DFT results

## SrCa3Hf4Sb8 (R-3m), at 6 GPa
DFT (PBEsol) results
volume: 25.2 Å³ per atom

## Al6NP4As (P3m1)
r2SCAN meta-GGA results
volume: 19.1 Å³ per atom

## Ta₇Li₆ (R3̄m)
PET-OMAD-S (machine-learned potential) results
volume: 15.4 Å³ per atom

## Ba3Lu2O6 (I4/mmm)
r2SCAN meta-GGA results
volume: 18.1 Å³ per atom

## TaSi₂ (tantalum disilicide) (C2/m)
SOGGA results
volume: 15.7 Å³ per atom
experiment: TaSi2 (P6422): volume = 14.47 Å³/atom (diffraction)

## As₂S₂Te (R3m)
r2SCAN+D3(BJ) results
volume: 22.5 Å³ per atom

## CaZrN₂ (R3̄m)
vdW-DF3-opt2 results
volume: 13.2 Å³ per atom

## Cd6S5Te (R3), at 4.5 GPa
r2SCAN meta-GGA results
volume: 25.1 Å³ per atom

## dolomite (CaMgC₂O₆)
PET-OMAD-S (machine-learned potential) results
volume: 10.6 Å³ per atom
experiment: volume = 10.67 Å³/atom (297 K, diffraction)

## HfGeSeTe₃ (Cmc2₁)
PET-OMat-S+D3(BJ) (machine-learned potential) results
volume: 27.3 Å³ per atom

## LiCuAg3Zn4 (Imm2)
r2SCAN meta-GGA results
volume: 14.7 Å³ per atom

## Pd₂Ag (I4/mmm)
DFT (PBEsol) results
volume: 15.2 Å³ per atom